Computed values

- Ba8Hf3Zr5O24 (R-3m): r²SCAN, of the electrons alone, at long wavelengths birefringence 0.000, refractive index 2.105
- tetragonal ordered Ga₀.₅Al₀.₅Sb (P-4m2): HSEsol, of the electrons alone, at long wavelengths birefringence 0.002, refractive index 3.422
- monoclinic HgSi₂O₅ (P2₁/c): r²SCAN0, of the electrons alone, at long wavelengths birefringence 0.075, refractive index 1.559
- columbite Nb₂CaO₆: r²SCAN, of the electrons alone, at long wavelengths birefringence 0.122, refractive index 2.091 [measured: refractive index = 2.1 (along b, immersion in S-Se melts)]
- monoclinic Al₇O₂₃P₅ (C2): r²SCAN, of the electrons alone, at long wavelengths birefringence 0.009
- monoclinic BaCoS₂O₈ (C2/m): HSE06, on the structure from r²SCAN+U, of the electrons alone, at long wavelengths birefringence 0.035, refractive index 1.616
- orthorhombic gadolinium scandium oxide Gd₅Sc₃O₁₂ (I2₁2₁2₁): HSE06, on the structure from r²SCAN, of the electrons alone, at long wavelengths birefringence 0.006, refractive index 1.959
- orthorhombic ZnSi₂O₅ (Pnnm): r²SCAN, of the electrons alone, at long wavelengths birefringence 0.034, refractive index 1.715
- orthorhombic AuMgSeI (Pmc2₁): HSEsol, of the electrons alone, at long wavelengths birefringence 0.281, refractive index 2.068
- monoclinic chromium molybdenum oxide CrMoO₆ (P2₁/c): r²SCAN, of the electrons alone, at long wavelengths birefringence 0.464, refractive index 1.993
- SrGe3Se4 (R3m): B3LYP, of the electrons alone, at long wavelengths birefringence 0.033, refractive index 2.546
- trigonal ZrCaSiF₂ (P3m1): r²SCAN, of the electrons alone, at long wavelengths birefringence 1.446, refractive index 3.213
- monoclinic barium yttrium zirconium nitride BaYZrN₃ (C2/c): HSEsol, of the electrons alone, at long wavelengths birefringence 0.108, refractive index 2.562
- Y2Zr2O7 (Ama2): r²SCAN, of the electrons alone, at long wavelengths birefringence 0.053, refractive index 2.090
- orthorhombic titanium vanadium oxide TiVO₄ (Aem2): HSE06, on the structure from r²SCAN, of the electrons alone, at long wavelengths birefringence 0.293, refractive index 2.236
- monoclinic vanadium molybdenum oxide V₂Mo₃O₁₄ (P2/c): r²SCAN+U, of the electrons alone, at long wavelengths birefringence 0.549, refractive index 2.281
- monoclinic TiMnSiO₅ (C2/c): HSE06, on the structure from r²SCAN+U, of the electrons alone, at long wavelengths birefringence 0.133, refractive index 2.020
- monoclinic lanthanum tantalum oxide LaTaO₄ (C2/c): r²SCAN, of the electrons alone, at long wavelengths birefringence 0.102, refractive index 2.076
- tetragonal BeSiP₂ (I-42d): r²SCAN, of the electrons alone, at long wavelengths birefringence 0.018, refractive index 2.946
- Li2Sn2Te3 (R-3m): r²SCAN, of the electrons alone, at long wavelengths birefringence 0.783, refractive index 3.917
- PbTiO3 (R-3): r²SCANh, of the electrons alone, at long wavelengths birefringence 0.176, refractive index 2.154 [measured: PbTiO3 (tetragonal, P4mm): refractive index = 2.75 (at 589 nm)]
- Ca2Mg2(CN2)N2 (Pnma): HSE06, of the electrons alone, at long wavelengths birefringence 0.157, refractive index 2.051
- hexagonal AlBO₃ (P-62c): r²SCAN, of the electrons alone, at long wavelengths birefringence 0.066, refractive index 1.708
- rhombohedral AlMoB₂O₆ (R-3): HSE06, on the structure from r²SCAN+U, of the electrons alone, at long wavelengths birefringence 0.098, refractive index 1.882
- Na2Zn2SiS5 (P21): r²SCAN, of the electrons alone, at long wavelengths birefringence 0.037, refractive index 2.087
- tetragonal strontium samarium selenide SrSm₂Se₄ (I-42d): HSEsol, of the electrons alone, at long wavelengths birefringence 0.039, refractive index 2.789
- orthorhombic KSiAsTe (Pca2₁): r²SCAN, of the electrons alone, at long wavelengths birefringence 0.261, refractive index 2.492
- rhombohedral Si₂B₇P₇ (R3m): r²SCAN, of the electrons alone, at long wavelengths birefringence 0.088, refractive index 3.093
- rhombohedral SnPb₃Ge₄Te₈ (R3m): r²SCAN, of the electrons alone, at long wavelengths birefringence 0.226, refractive index 5.652
- Al7BN8 (P3m1): r²SCAN, of the electrons alone, at long wavelengths birefringence 0.029, refractive index 2.081
- CdGe4Te4Se (P3m1): r²SCANh, of the electrons alone, at long wavelengths birefringence 0.884, refractive index 4.444
- monoclinic zinc zirconium titanium nitride Zn₃ZrTi₂N₆ (Cc): r²SCANh, of the electrons alone, at long wavelengths birefringence 0.132, refractive index 2.601